First-principles data

| formula | space group | measured | method | remark | result |
|---|---|---|---|---|---|
| CoCu2 | C2/m | - | EAM (force field) | - | shear modulus (Hill average) 56.80 GPa; Young's modulus (Hill average) 148.9 GPa; Poisson's ratio (Hill average) 0.310; longitudinal speed of sound in a polycrystal 4.822 km/s; transverse speed of sound in a polycrystal 2.529 km/s; elastic Debye temperature 372.1 K |
| RuAsP | Pmn2_1 | - | MACE-MPA-0 (machine-learned potential) | - | shear modulus (Hill average) 112.4 GPa; Young's modulus (Hill average) 279.5 GPa; Poisson's ratio (Hill average) 0.243; longitudinal speed of sound in a polycrystal 6.761 km/s; transverse speed of sound in a polycrystal 3.939 km/s; elastic Debye temperature 518.3 K |
| La4P3N | Pm-3m | - | PET-OMAD-S (machine-learned potential) | - | shear modulus (Hill average) 29.12 GPa; Young's modulus (Hill average) 78.54 GPa; highest zone-centre vibration of the computed cell 199.3 cm⁻¹; Poisson's ratio (Hill average) 0.348; longitudinal speed of sound in a polycrystal 4.775 km/s; transverse speed of sound in a polycrystal 2.302 km/s |
| GaAlSbAs | I2_12_12_1 | - | PET-MAD-S 1.6 (machine-learned potential) | - | shear modulus (Hill average) 33.84 GPa; Young's modulus (Hill average) 85.01 GPa; highest zone-centre vibration of the computed cell 351.3 cm⁻¹; energy of mixing from GaAlSb2 and GaAlAs2 in the P-4m2 structure 18.42 meV/atom |
| ZrTi2VC2N2 | P2/m | - | MACE-MPA-0 (machine-learned potential) | - | shear modulus (Hill average) 159.8 GPa; Young's modulus (Hill average) 399.8 GPa; highest zone-centre vibration of the computed cell 692.8 cm⁻¹; energy of mixing from Ti3VC2N2 and Zr3VC2N2 in the R-3m structure 41.72 meV/atom |
| Cr4MoW3N8 | P-3m1 | - | PET-OMat-S (machine-learned potential) | - | shear modulus (Hill average) 191.9 GPa; Young's modulus (Hill average) 468.7 GPa; elastic constant C11 430.0 GPa; elastic constant C12 119.5 GPa; elastic constant C13 213.6 GPa; elastic constant C33 680.0 GPa |
| In2Ga2PSbAs2 | C2 | - | PET-MAD-S 1.6+D3(BJ) (machine-learned potential) | - | shear modulus (Hill average) 32.54 GPa; Young's modulus (Hill average) 82.55 GPa; highest zone-centre vibration of the computed cell 337.9 cm⁻¹; energy of mixing from In2Ga2PAs3 and In2Ga2PSb3 in the C2 structure 8.048 meV/atom; Poisson's ratio (Hill average) 0.268; Vickers hardness (empirical estimate) 4.914 GPa |
| Mg3La3TlGa2 | P-6 | - | DFT (PBE) | doubtful: differences from other cells or methods may come from unequal k-meshes, smearings or other settings | shear modulus (Hill average) 31.66 GPa; Young's modulus (Hill average) 78.09 GPa |
| MnCoNi2 | Pmmm | - | MEAM (force field) | not the ground state | shear modulus (Hill average) 72.24 GPa; Young's modulus (Hill average) 191.4 GPa |
| Sr2ZrRuO6 | C2/m | - | MACE-MPA-0 (machine-learned potential) | - | shear modulus (Hill average) 62.36 GPa; Young's modulus (Hill average) 161.2 GPa; highest zone-centre vibration of the computed cell 622.5 cm⁻¹; Poisson's ratio (Hill average) 0.292; longitudinal speed of sound in a polycrystal 6.064 km/s; transverse speed of sound in a polycrystal 3.285 km/s |
| Th3Rh3AlGa2 | Amm2 | - | PET-MAD-S 1.6 (machine-learned potential) | - | shear modulus (Hill average) 39.02 GPa; Young's modulus (Hill average) 104.8 GPa; highest zone-centre vibration of the computed cell 286.6 cm⁻¹; energy of mixing from ThRhAl and ThRhGa in the P-62m structure -3.391 meV/atom; Poisson's ratio (Hill average) 0.343; longitudinal speed of sound in a polycrystal 3.928 km/s |
| AlB2N2P | Imm2 | - | MACE-MPA-0 (machine-learned potential) | - | shear modulus (Hill average) 74.67 GPa; Young's modulus (Hill average) 193.9 GPa; Poisson's ratio (Hill average) 0.298; longitudinal speed of sound in a polycrystal 9.008 km/s; transverse speed of sound in a polycrystal 4.829 km/s; elastic Debye temperature 763.5 K |
| Al3V3N8 | R3 | - | SevenNet-l3i5 (machine-learned potential) | - | shear modulus (Hill average) 38.46 GPa; Young's modulus (Hill average) 105.8 GPa; elastic constant C11 210.7 GPa; elastic constant C12 125.5 GPa; elastic constant C13 103.9 GPa; elastic constant C33 189.9 GPa |
| wolfram (W) | Im-3m | shear modulus 160 GPa (isotropic-solid value), Young's modulus 400 GPa (bulk), C11 533 GPa (bcc), C12 200 GPa (single crystal, 298 K), C44 152.7 GPa (single crystal, 293 K, ultrasonic) | SevenNet-l3i5 (machine-learned potential) | - | shear modulus (Hill average) 90.49 GPa; Young's modulus (Hill average) 248.2 GPa; elastic constant C11 455.5 GPa; elastic constant C12 254.6 GPa; elastic constant C44 84.38 GPa |
| MnFe5 | C2/m | - | SevenNet-0 (machine-learned potential) | - | shear modulus (Hill average) 55.67 GPa; Young's modulus (Hill average) 134.5 GPa |
| Ta2V2C3N | Fmm2 | - | MACE-MPA-0 (machine-learned potential) | - | shear modulus (Hill average) 104.5 GPa; Young's modulus (Hill average) 280.0 GPa; highest zone-centre vibration of the computed cell 595.7 cm⁻¹; energy of mixing from TaVN2 and TaVC2 in the Pmm2 structure 28.76 meV/atom; Poisson's ratio (Hill average) 0.340; longitudinal speed of sound in a polycrystal 6.466 km/s |
| NaLi5Sb2 | P3m1 | - | MACE-MPA-0+D3(BJ) (machine-learned potential) | - | shear modulus (Hill average) 23.85 GPa; Young's modulus (Hill average) 57.44 GPa; highest zone-centre vibration of the computed cell 391.1 cm⁻¹; energy of mixing from Na3Sb and Li3Sb in the P63/mmc structure 18.87 meV/atom; Poisson's ratio (Hill average) 0.204; longitudinal speed of sound in a polycrystal 4.504 km/s |
| cubic perovskite rubidium trifluoromanganate | - | shear modulus 34 GPa (cubic perovskite), C11 117.4 GPa (300 K, continuous-wave ultrasonic transmission), C12 42.1 GPa (single crystal, 298 K, adiabatic), C44 31.93 GPa (300 K, continuous-wave ultrasonic transmission) | DFT (PBE) | not the ground state | shear modulus (Hill average) 27.69 GPa; Young's modulus (Hill average) 72.15 GPa; elastic constant C11 99.91 GPa; elastic constant C12 41.50 GPa; elastic constant C44 26.72 GPa; largest spin moment on one atom 4.227 μB |
| YSc2InN4 | I-4m2 | - | PET-OMat-S (machine-learned potential) | - | shear modulus (Hill average) 112.4 GPa; Young's modulus (Hill average) 275.3 GPa; elastic constant C11 293.8 GPa; elastic constant C12 96.64 GPa; elastic constant C13 105.1 GPa; elastic constant C33 299.9 GPa |
| trisodium antimonide (Na3Sb) | Immm | - | PET-MAD-S 1.6 (machine-learned potential) | - | shear modulus (Hill average) 12.48 GPa; Young's modulus (Hill average) 31.44 GPa; Poisson's ratio (Hill average) 0.260; longitudinal speed of sound in a polycrystal 3.535 km/s; transverse speed of sound in a polycrystal 2.014 km/s; elastic Debye temperature 225.7 K |
| HgZn2S2Se | Imm2 | - | PET-OMAD-S (machine-learned potential) | - | shear modulus (Hill average) 25.37 GPa; Young's modulus (Hill average) 67.39 GPa |
| Y3Sc4N7 | R3m | - | MACE-MPA-0 (machine-learned potential) | - | shear modulus (Hill average) 143.8 GPa; Young's modulus (Hill average) 343.0 GPa; elastic constant C11 378.8 GPa; elastic constant C12 94.94 GPa; elastic constant C13 83.75 GPa; elastic constant C33 388.4 GPa |
| YNiPt4 | Cmmm | - | PET-OMat-S (machine-learned potential) | - | shear modulus (Hill average) 67.49 GPa; Young's modulus (Hill average) 179.5 GPa; highest zone-centre vibration of the computed cell 275.8 cm⁻¹; energy of mixing from YNi5 and YPt5 in the P6/mmm structure -54.79 meV/atom; Poisson's ratio (Hill average) 0.330; longitudinal speed of sound in a polycrystal 4.239 km/s |
| In3GaSeS3 | Pm | - | PET-OMat-S+D3(BJ) (machine-learned potential) | - | shear modulus (Hill average) 16.40 GPa; Young's modulus (Hill average) 41.60 GPa; highest zone-centre vibration of the computed cell 309.4 cm⁻¹; energy of mixing from In3GaSe4 and In3GaS4 in the Pm structure 3.878 meV/atom |